Computed values

compound  space group  case  theory  remark  result  lab value
GaAlP2  R3m  +0.75% isotropic strain within the (0001) plane  N12  -  total energy per atom referenced to zero strain 1.303 meV/atom; average in-plane stress (tensile positive) 1.513 GPa  -
CaZnSi  Imma  -  rVV10  -  near-Fermi-level density of states (DOS, window half-width ≈ 0.2 eV) 0.335 states/eV per atom  -
niobium indium carbide MAX phase  P63/mmc  -  DFT-HSE06  without LO-TO splitting  highest Γ-point phonon frequency 652 cm⁻¹  -
Cs4K2Rb2SeS3  Fmm2  -  DFT-r2SCAN  -  electron effective mass 0.36 mₑ  -
GaAl3P3Sb  Amm2  -  HISS  -  harmonic mean of the directional hole effective masses 0.271 mₑ; Voigt–Reuss–Hill shear modulus 49.57 GPa; aggregate Young's modulus Y (VRH) 123.9 GPa; highest zone-center phonon frequency of the computed cell 447.1 cm⁻¹; Poisson's ratio (Voigt–Reuss–Hill average) 0.250; Vickers hardness (empirical model) 7.485 GPa  -
Mg4SSe3  I-42m  -  DFT-r2SCAN  without LO-TO splitting  highest Γ-point phonon frequency 327 cm⁻¹  -
Al2BiSe  R-3m  -  MS-B86bl  doubtful  average band velocity magnitude at E_F 9.625 10⁵ m/s  -
Au4CuAl  Cmmm  -  DFT-PBEsol  without LO-TO splitting  highest Γ-point phonon frequency 273 cm⁻¹  -
Y2Ag2Ga  Cmmm  on the lattice of Y2Cu2Ga  DFT-HSE06  -  softest optical mode frequency at q = 0 (negative if unstable) 54.48 cm⁻¹  -
Sc6O  P-31m  pressure: 1.5 GPa  MACE-MPA-0 (machine-learned potential)  without LO-TO splitting  highest Γ-point phonon frequency 389 cm⁻¹  -
SrN3Br  P21/m  -  vdW-DF-cx  -  volume per atom 17.7 Å³/atom  -
ScTaO4  I-4m2  -  DFT-HSE06  -  computed minimum direct band gap 3.970 eV  -
dimanganese nitride  P63/mmc  -  vdW-DF  without LO-TO splitting  highest Γ-point phonon frequency 540 cm⁻¹  -
Li3NbTe4  P-43m  -  PET-MAD-S 1.6 (machine-learned potential)  -  incompressibility 8 GPa  -
TiSi5C6  R3  -  DFT-HSE06  -  computed E_gap 2.73 eV  -
hexagonal yttrium sesquioxide  P-3m1  +1.8% shear deformation between [0001] and [11-20]  DFT-r2SCAN  without LO-TO splitting  highest Γ-point phonon frequency 507 cm⁻¹  unstrained Y2O3 (Ia-3): highest zone-centre phonon 592 cm⁻¹ (powder, Raman)
sulfur(VI) oxide  P21/c  +4.5% shear deformation between [001] and [010]  rVV10  -  computed minimum direct band gap 4.829 eV  -
CsKPdH2  I4mm  -  DFT-PBEsol  -  ΔH_f -0.23 eV atom⁻¹  -
Mg4NbO5  I4/m  -  DFT-PBEsol  -  volume per atom 9.8 Å³/atom  -
aluminum orthotantalate  P2/c  -  PET-MAD-S 1.6 (machine-learned potential)  -  volume per atom 10.1 Å³/atom  AlTaO4 (C2/m): volume 11.73 Å³/atom (diffraction)
TaPtS3Se  P3m1  -  rVV10  -  incompressibility 47 GPa  -
MgCdPbZnSe4  I-4  -  DFT-PBEsol  -  ΔH_f -0.65 eV atom⁻¹  -
BaYPt2  Amm2  -  DFT-r2SCAN  -  volume per atom 26.5 Å³/atom  -
Rb2AsOF5  I4mm  +0.5% isotropic strain within the (110) plane  vdW-DF2  -  computed minimum direct band gap 2.372 eV  -
LiCu3  R-3m  -  DFT-HSE06  -  volume per atom 12.2 Å³/atom  -
SrLaF5  C2/c  -  SevenNet-l3i5 (machine-learned potential)  -  ΔH_f -4.07 eV atom⁻¹  -
LiTi2IO6  R3  -  r2SCAN+rVV10  -  volume per atom 11.1 Å³/atom  -
ZrAs2O6F2  P-3m1  -  optB86b-vdW  doubtful: it includes the strain energy of another functional's geometry  ΔH_f -2.10 eV atom⁻¹  -
AuRh  P-6m2  same cell size and shape as IrRh  MACE-MPA-0 (machine-learned potential)  -  softest optical mode frequency at q = 0 (negative if unstable) 105.3 cm⁻¹  -
CuAu-type InGaAs2  -  -  DFT (LDA)  -  volume per atom 25.1 Å³/atom  -
WRhCu2  P4/mmm  -  DFT-HSE06  -  softest optical mode frequency at q = 0 (negative if unstable) 108.0 cm⁻¹  -
InB3N4  P-43m  -  TASK  -  computed minimum direct band gap 4.477 eV  -